DFT results

| compound | space group | case | method | remark | result | experiment |
|---|---|---|---|---|---|---|
| 4H-ZnS | #186 | temperature: 300 | Boltzmann equation in the hybrid HSE06 | - | average lattice thermal conductivity at 300 K (HSE06) 30.5 W/mK; min. principal κL (300 K, BTE, HSE06) 29.67 W/mK; max-to-min anisotropy ratio of the phonon thermal conductivity at 300 K from HSE06 BTE calculations 1.04; average phonon linewidth as a percentage of frequency at 300 K from a BTE calculation at the HSE06 level 1.91 %; coherence (tunnelling) conductivity normalised to total κL at 300 K (HSE06 + BTE) 0.56 % | ZnS (zincblende, F-43m): thermal conductivity 0.26 W/(cm K) (300 K) |
| InAl4N5 | I-4m2 | temperature: 300 | Boltzmann equation in the hybrid HSE06 | - | average lattice thermal conductivity at 300 K (HSE06) 101.0 W/mK; min. principal κL (300 K, BTE, HSE06) 42.25 W/mK; max-to-min anisotropy ratio of the phonon thermal conductivity at 300 K from HSE06 BTE calculations 3.09; average phonon linewidth as a percentage of frequency at 300 K from a BTE calculation at the HSE06 level 0.20 %; coherence (tunnelling) conductivity normalised to total κL at 300 K (HSE06 + BTE) 0.00 % | - |
| calcite-type ScBO3 | R-3c | temperature: 300 | Boltzmann equation in the hybrid HSE06 | - | average lattice thermal conductivity at 300 K (HSE06) 18.5 W/mK; min. principal κL (300 K, BTE, HSE06) 17.74 W/mK; max-to-min anisotropy ratio of the phonon thermal conductivity at 300 K from HSE06 BTE calculations 1.06; average phonon linewidth as a percentage of frequency at 300 K from a BTE calculation at the HSE06 level 1.08 %; coherence (tunnelling) conductivity normalised to total κL at 300 K (HSE06 + BTE) 2.17 % | thermal conductivity 23 W/(m K) (along c, 300 K, absolute steady-state longitudinal heat flow) |
| SrCuPt2O6 | #65 | temperature: 300 | Boltzmann equation in the hybrid HSE06 | without scattering by spins | average lattice thermal conductivity at 300 K (HSE06) 42.6 W/mK; min. principal κL (300 K, BTE, HSE06) 29.22 W/mK; max-to-min anisotropy ratio of the phonon thermal conductivity at 300 K from HSE06 BTE calculations 2.13 | - |
| Cu3Ta7O19 | #2 | temperature: 300 | Boltzmann equation in the hybrid HSE06 | - | average lattice thermal conductivity at 300 K (HSE06) 3.37 W/mK; min. principal κL (300 K, BTE, HSE06) 2.72 W/mK; max-to-min anisotropy ratio of the phonon thermal conductivity at 300 K from HSE06 BTE calculations 1.50; mode-averaged phonon linewidth normalized by frequency at 300 K with the HSE06 hybrid functional 2.8 %; coherence (tunnelling) conductivity normalised to total κL at 300 K (HSE06 + BTE) 22.58 % | - |
| AlN | #216 | temperature: 300 | Boltzmann equation in the hybrid HSE06 | - | average lattice thermal conductivity at 300 K (HSE06) 313.6 W/mK; min. principal κL (300 K, BTE, HSE06) 313.65 W/mK; max-to-min anisotropy ratio of the phonon thermal conductivity at 300 K from HSE06 BTE calculations 1.00; average phonon linewidth as a percentage of frequency at 300 K from a BTE calculation at the HSE06 level 0.18 %; coherence (tunnelling) conductivity normalised to total κL at 300 K (HSE06 + BTE) 0.57 % | AlN (hexagonal, P63mc): thermal conductivity 285 W/(m K) |
| GaAs | - | temperature: 300 | Boltzmann equation in the hybrid HSE06 | - | average lattice thermal conductivity at 300 K (HSE06) 45.1 W/mK; min. principal κL (300 K, BTE, HSE06) 45.07 W/mK; max-to-min anisotropy ratio of the phonon thermal conductivity at 300 K from HSE06 BTE calculations 1.00; average phonon linewidth as a percentage of frequency at 300 K from a BTE calculation at the HSE06 level 0.48 %; coherence (tunnelling) conductivity normalised to total κL at 300 K (HSE06 + BTE) 0.29 % | thermal conductivity 46 W/(m K) (typical value) |
| Cs2CuP | Cmcm | temperature: 300 | Boltzmann equation in the hybrid HSE06 | - | average lattice thermal conductivity at 300 K (HSE06) 0.53 W/mK; min. principal κL (300 K, BTE, HSE06) 0.46 W/mK; max-to-min anisotropy ratio of the phonon thermal conductivity at 300 K from HSE06 BTE calculations 1.43; average phonon linewidth as a percentage of frequency at 300 K from a BTE calculation at the HSE06 level 6.80 %; coherence (tunnelling) conductivity normalised to total κL at 300 K (HSE06 + BTE) 24.00 % | - |
| BeCr2S4 | #227 | temperature: 300 | Boltzmann equation in the hybrid HSE06 | without scattering by spins | average lattice thermal conductivity at 300 K (HSE06) 38.2 W/mK; min. principal κL (300 K, BTE, HSE06) 38.18 W/mK; max-to-min anisotropy ratio of the phonon thermal conductivity at 300 K from HSE06 BTE calculations 1.00 | - |
| MoGeAs | Cm | temperature: 300 | Boltzmann equation in the hybrid HSE06 | - | average lattice thermal conductivity at 300 K (HSE06) 21.4 W/mK; min. principal κL (300 K, BTE, HSE06) 18.99 W/mK; max-to-min anisotropy ratio of the phonon thermal conductivity at 300 K from HSE06 BTE calculations 1.21; average phonon linewidth as a percentage of frequency at 300 K from a BTE calculation at the HSE06 level 0.31 %; coherence (tunnelling) conductivity normalised to total κL at 300 K (HSE06 + BTE) 0.35 % | - |
| wurtzite BeS | P63mc | temperature: 300 | Boltzmann equation in the hybrid HSE06 | - | average lattice thermal conductivity at 300 K (HSE06) 134.0 W/mK; min. principal κL (300 K, BTE, HSE06) 128.78 W/mK; max-to-min anisotropy ratio of the phonon thermal conductivity at 300 K from HSE06 BTE calculations 1.06; average phonon linewidth as a percentage of frequency at 300 K from a BTE calculation at the HSE06 level 0.32 %; coherence (tunnelling) conductivity normalised to total κL at 300 K (HSE06 + BTE) 0.03 % | - |
| ordered Mg0.5Zn0.5S | #122 | temperature: 300 | Boltzmann equation in the hybrid HSE06 | - | average lattice thermal conductivity at 300 K (HSE06) 14.8 W/mK; min. principal κL (300 K, BTE, HSE06) 14.41 W/mK; max-to-min anisotropy ratio of the phonon thermal conductivity at 300 K from HSE06 BTE calculations 1.08; average phonon linewidth as a percentage of frequency at 300 K from a BTE calculation at the HSE06 level 0.97 %; coherence (tunnelling) conductivity normalised to total κL at 300 K (HSE06 + BTE) 1.34 % | - |